Ba2PtH4 in I4/mmm; GGA-PBEsol; static k value: 15.0
Rb2InLaS4 in P2/m; r²SCAN; direction-averaged hole mass mh (harmonic mean): 0.720 m0
Zn2Cd3Te5 in I-4m2; r²SCAN+D3(BJ); static k value: 10.5
TiSnPtS6 in R3, -1.2% (0001) biaxial strain; r²SCAN+D3(BJ); strain energy per atom: 2.884 meV per atom; ⟨σ∥⟩ (tension positive): -1.868 GPa
Mg2CdZnTe4 in Amm2; PET-OMAD-S+D3(BJ) (machine-learned potential); bulk modulus K: 43 GPa
MgZn3Se2STe in Cm; r²SCAN (remark: without LO-TO splitting); highest optical phonon frequency at Γ: 332 cm^-1
Fr4SeS5 in Cm; r²SCAN+D3(BJ)-ATM+SOC; electron band mass: 0.64 m0
Zn2SSe in P-4m2; HSE12; calculated band gap Eg: 3.04 eV
ScZrP in P4/nmm; r²SCAN; ρλ along the c-axis: 27.16 10⁻¹⁶ Ω m²
RuB (ruthenium monoboride) in P-6m2; r²SCAN; E_f: -0.36 eV atom⁻¹
HfNi6Al in P4/mmm; r²SCAN; basal-plane resistivity due to electron-phonon scattering at 300 K: 17.45 μΩ-cm; 300 K lattice-scattering resistivity along c: 19.89 μΩ-cm; λep: 0.131; electronic mean free path at T = 300 K: 14.52 nm
Fe4AsP3Te4 in P1; GGA-PBEsol; shear modulus (VRH average): 110.7 GPa; VRH Young's modulus: 262.6 GPa; maximum zone-centre vibrational frequency of the computational cell: 429.8 cm^-1; mixing energy relative to FePTe and FeAsTe in the P21/c structure: 5.714 meV per atom; Poisson's ratio νH in the Hill approximation: 0.187; speed of sound (longitudinal, polycrystalline): 6.146 km s⁻¹
ZrPd3 in Pm-3m; HSE; E_f: -0.98 eV atom⁻¹ [expt.: ZrPd3 (P63/mmc): formation enthalpy -338 kJ/mol, or -0.875 eV per atom]
TiPtTe4 in P-3m1; PBEsol+DMFT; maximum PM-phase persistent d-shell moment: 0.236 μB; largest equal-time local magnetic moment of any d shell: 1.565 μB; m*/m_band: 1.202
V2WSi6 in C222; HSE; E_f: -0.47 eV atom⁻¹
BaSnO3 in Cmcm; LDA (remark: doubtful: it includes the strain energy of another functional's geometry); E_f: -2.53 eV atom⁻¹
ZrNiGe in Pnma; r²SCAN; average DOS within approximately ±0.4 eV of the Fermi level: 0.433 states/eV per atom
Hf2TiS2Se4 in P3m1; GGA-PBEsol (remark: doubtful: it includes the strain energy of another functional's geometry); E_f: -1.34 eV atom⁻¹
Bi2Sb2SeSTe4 in P2/m; r²SCAN+D3(BJ); cell volume per atom: 31.4 Å³ per atom
CuC4N2H4Cl2 in C2/m, at 6 GPa; rVV10; maximum atom-resolved spin moment: 0.536 μB
SrMgGaGe2 in I-4m2; optB86b-vdW; average DOS within approximately ±0.2 eV of the Fermi level: 0.330 states/eV per atom
AgCu2SbS4 in I-42m; GGA-PBEsol; lattice parameter along the a axis: 5.498 Å; lattice parameter c: 10.72 Å; crystal density: 4.971 g/cm3; average nearest-neighbor distance: 2.317 Å
BaCu2Te2 in P-3m1, on the lattice of SrCu2Te2; SevenNet-l3i5 (machine-learned potential); lowest zone-center optical phonon frequency (negative if imaginary): 34.24 cm^-1
HfSnSe4 in P-1; vdW-DF2; average DOS within approximately ±0.4 eV of the Fermi level: 0.470 states/eV per atom
AgGeSb in F-43m; LDA; average DOS within approximately ±0.2 eV of the Fermi level: 0.243 states/eV per atom; mean Fermi velocity ⟨vF⟩: 6.410 10⁵ m/s
TiCr2CN2 in P3m1; r²SCAN; crystal density: 6.156 g/cm3; average nearest-neighbor distance: 2.030 Å; lattice parameter along the a axis: 2.742 Å; lattice parameter c: 7.950 Å; average distance from the Cr site to its 6 nearest neighbors: 2.019 Å
BaTiN2 in P4/nmm; optPBE-vdW (remark: doubtful); direction-averaged hole mass mh (harmonic mean): 0.819 m0
Hf2S3Te in P3m1; rVV10 (remark: without LO-TO splitting); highest optical phonon frequency at Γ: 307 cm^-1
TaTi3Mo4 in Pmmm; GGA-PBEsol (remark: without LO-TO splitting); highest optical phonon frequency at Γ: 256 cm^-1
HgBe4S5 in I-4m2; PET-MAD-S 1.6+D3(BJ) (machine-learned potential) (remark: without LO-TO splitting); highest optical phonon frequency at Γ: 654 cm^-1
Ag2TeBr4I2 in I4/m; MACE-MPA-0 (machine-learned potential); E_f: -0.41 eV atom⁻¹
Ti2CuB2 in Cmmm; GGA-PBEsol (remark: without LO-TO splitting); highest optical phonon frequency at Γ: 859 cm^-1